Computed values

Task: estimate the r²SCAN+U result for triclinic Fe1 O6 Sn2 Zn1 (space group P1).
Answer: shear modulus 51 GPa and Young's modulus 139 GPa

Q: What does r²SCAN, with a core hole give for rhombohedral Cs1 Ni4 Sb2 (space group R-3m)?
A: The mean Ni 2p3/2 binding energy with a core hole is 852.09 eV and the range of the Ni 2p3/2 binding energies over the sites is 0.21 eV.

Q: What does r²SCAN+rVV10 give for the (100) surface of Nb3SeS3 (space group P21/m)?
A: The surface energy is 0.94 J/m².

Task: estimate the HSEsol result for tetragonal ordered Mg$_{0.75}$Zn$_{0.25}$Te (space group I-42m).
Answer: net moment 0.00 μB per atom

Q: What does r²SCANh give for Ga2BAs3O12 (space group P63/m)?
A: The theoretical least direct gap is 5.08 eV, the density is 4.35 g/cm³ and the energy above competing phases is 15 meV/atom.

Q: What does r²SCAN+U, Reuss's bound at 300 K give for Ni3(AsO4)2 (space group Cmce)?
A: The Reuss bulk modulus at 300 K by r2SCAN+U is 145.2 GPa.

Task: estimate the DFT-PBEsol result for tetragonal Cu1 Sb3 Ti2 (space group P-4m2).
Answer: volume 19.1 Å³ per atom
Experiment gives Cu1 Sb3 Ti2 (P-4m2) a volume of 22.18 Å³/atom (diffraction).

Task: estimate the DFT-r2SCAN result for YNi3Si2 (space group P6/mmm).
Answer: energy of formation -0.72 eV per atom

Q: What does Meep, on r²SCAN give for orthorhombic As4 Ni4 Zr3 (space group Immm)?
A: The wire-grid extinction ratio at 248 nm is 36.8 dB and the wire-grid transmittance at 248 nm is 43 %.

Q: What does DFT-r2SCAN give for K3PS4 (space group Pnma)?
A: The shear modulus is 11 GPa and the Young's modulus is 27 GPa.

Task: estimate the DFT-r2SCAN result for ZnSe2 (space group P-421m).
Answer: net moment 0.00 μB per atom

Task: estimate the Boltzmann equation in the hybrid HSE06, with Ge's mass set to 207.2 result for monoclinic Ge1 Li4 Mn1 O6 (space group C2) (temperature: 300, mass of: Ge, mass: 207.2) (remark: without scattering by spins).
Answer: lattice thermal conductivity along b at 300 K by the Boltzmann equation in HSE06, with one element's mass changed 6.06 W/(m K) and lattice thermal conductivity along c at 300 K by the Boltzmann equation in HSE06, with one element's mass changed 3.89 W/(m K)

Task: estimate the r²SCAN+rVV10 result for tetragonal Pb3 Sn1 Te4 (space group P4/mmm).
Answer: density 7.69 g/cm³, energy above competing phases 4 meV/atom and cohesive energy 3.26 eV/atom

Task: estimate the DFT-r2SCAN result for hexagonal In3 Ir2 Sc3 (space group P-62m).
Answer: shear modulus 49 GPa and Young's modulus 129 GPa

Q: What does G0W0 from r²SCAN give for monoclinic Al3 Co7 (space group C2/m)?
A: The lifetime of electrons at 2 eV by G0W0 is 3.2 fs, the inelastic mean free path of electrons at 2 eV by G0W0 is 1.76 nm, the inelastic mean free path of electrons at 5 eV by G0W0 is 1.0 nm, the lifetime of holes at 2 eV by G0W0 is 4.6 fs and the inelastic mean free path of holes at 2 eV by G0W0 is 0.5 nm.

Task: estimate the DFT-r2SCAN result for orthorhombic Mo1 Nb1 O4 (space group Cmmm).
Answer: net moment 0.00 μB per atom

Q: What does Meep, on r²SCAN with the gap of HSE06 give for MgAl$_{2}$O$_{4}$ spinel?
A: The wire-grid extinction ratio at 193 nm is 0.0 dB and the wire-grid transmittance at 193 nm is 96 %.

Q: What does r²SCAN+rVV10 give for tetragonal La5 Te4 Zn1 (space group I4/m)?
A: The energy of formation is -1.53 eV per atom.

Q: What does DFT (LDA) give for PtGe2 (space group Pnnm)?
A: The bulk modulus is 140 GPa.

Task: estimate the r²SCAN+rVV10 result for NbSe3 (space group P21/m).
Answer: bulk modulus 45 GPa

Task: estimate the DFT-r2SCAN result for hexagonal In1 Mg1 Y1 (space group P-62m).
Answer: energy of formation -0.53 eV per atom

Task: estimate the r²SCAN+rVV10 result for Ca5Sn2As6 (space group Pbam).
Answer: net moment 0.00 μB per atom

Q: What does r²SCANh give for monoclinic Cu2 Ge1 S1 Te3 Zn1 (space group Cm) (remark: with spin-orbit coupling)?
A: The energy above competing phases is 52 meV/atom.

Task: estimate the Boltzmann equation in r²SCAN result for Mg2HgCdS4 (space group I-42m).
Answer: share of the lattice thermal conductivity that is tunnelling between modes at 300 K by the Boltzmann equation in r2SCAN 3.47 %, ratio of the best direction's lattice thermal conductivity to the worst's at 300 K by the Boltzmann equation in r2SCAN 2.27, lattice thermal conductivity in its worst direction at 300 K by the Boltzmann equation in r2SCAN 2.06 W/(m K), mean width of the phonons, as a share of their frequency, at 300 K by the Boltzmann equation in r2SCAN 2.28 % and mean lattice thermal conductivity at 300 K by the Boltzmann equation in r2SCAN 3.80 W/(m K)

Q: What does DFT-PBEsol give for the (100) surface of PdSbSe (space group P213)?
A: The work function is 4.74 eV.

Q: What does r²SCAN+U give for LiNbO3-type FeScO$_{3}$?
A: The bulk modulus is 195 GPa.

Task: estimate the harmonic phonons in HSE06 (as a correction to r²SCAN's) result for zinc-blende GeSi (space group F-43m).
Answer: root-mean-square displacement of Ge along one axis at 298 K by HSE06 0.0773 Å and mean frequency of Ge's vibrations by HSE06 193 cm⁻¹

Task: estimate the r²SCAN, with a whole hole result for BaMn2O(PO4)2 (space group C2).
Answer: cross-section at the first peak of the O K edge with a whole hole 0.121 Mb, first peak of the O K edge with a whole hole 529.1 eV, first inflection of the O K edge with a whole hole 528.5 eV and tallest peak of the O K edge with a whole hole 537.2 eV

Task: estimate the DFT-r2SCAN result for CaSn(BO3)2 (space group R-3).
Answer: electronic permittivity by r2SCAN 3.09

Task: estimate the DFT-r2SCAN result for hexagonal Hf1 Re1 Si1 (space group P-62m).
Answer: shear modulus 148 GPa and Young's modulus 366 GPa

Q: What does r²SCANh give for rhombohedral Al1 Bi1 Cd1 Te1 (space group R3m)?
A: The theoretical band gap is 0.80 eV.

Task: estimate the r²SCAN, Reuss's bound at 300 K result for monoclinic C2 N3 Sc8 (space group C2/m).
Answer: Reuss bulk modulus at 300 K by r2SCAN 118.6 GPa